BaGa(BO3)F2 [P63/m], Mg on Ga's site, in the growth that favours it most by r2SCAN with HSE06 band edges (remark: further charges may be stable) → formation energy at the VBM for charge state 0 1.60 eV, formation energy at the VBM for charge state -1 3.73 eV
AgIn(SO$_4$)$_2$ [C2/m], In vacancy, in the growth that favours it most by r2SCAN with HSE06 band edges (remark: further charges may be stable) → formation energy at the VBM for charge state -2 5.21 eV, formation energy at the VBM for charge state -3 7.73 eV
Sr$_2$Cu$_3$O$_4$Cl$_2$ [I4/mmm], (112)-oriented surface, terminated by Sr over CuO$_2$Cl$_2$, from the bulk band edges by DFT-HSE06 → VBM depth below vacuum 4.32 eV
MgSe0.756S0.244 [F-43m], random alloy by r2SCAN+rVV10 → average Mg–Se nearest-neighbor distance 2.56 angstrom, average Mg–S nearest-neighbor distance 2.47 angstrom
Bi$_4$InS$_7$ [Cm], (100)-oriented surface, terminated by half a plane of Bi over S and, on the other side, terminated by half a plane of Bi over S and S by r2SCAN+rVV10 → surface energy averaged over both terminations 0.32 J/m2, isotropic part of the mean tensile surface stress 0.7 N/m
ordered Cd$_{0.875}$Zn$_{0.125}$Te [F-43m], Li on the Cd site, site 24g at 0.0 0.25 0.25, in the growth that favours it most by r2SCAN+rVV10 with HSE06 band edges → formation energy at the VBM for charge state +1 1.21 eV, formation energy at the VBM for charge state 0 0.87 eV, formation energy at the VBM for charge state -1 0.95 eV
TiFeIrAl [F-43m], Ir vacancy, in the growth that favours it most by r2SCAN with HSE06 band edges → formation energy with the Fermi level at midgap 0.68 eV
rhombohedral CoZrF$_6$ [R-3] by r2SCAN+U → volume per atom 15.1 A^3/atom; vs measured: volume = 15.07 Å³/atom (diffraction)
ScAsS$_3$ [Pnma], (101)-oriented surface, terminated by As over S and S, from the bulk band edges by DFT-HSE06 → E$_{vac}$ − E$_{CBM}$ 3.96 eV
rhombohedral GeTe, Ga on the Ge site, in the growth that favours it most by r2SCAN+rVV10 with HSE06 band edges → formation energy with the Fermi level at midgap 0.38 eV
Pt$_5$Se$_4$ [P2$_1$/c], (001)-oriented surface, terminated by Pt over 2 Se by DFT-r2SCAN → outward relaxation of surface Pt atoms relative to the slab center -0.20 angstrom
zinc blende GaN, N vacancy by r2SCAN with HSE06 band edges → unpaired electron count at charge +3 0.00, unpaired electron count at charge +2 1, unpaired electron count at charge +1 0.00, unpaired electron count at charge 0 1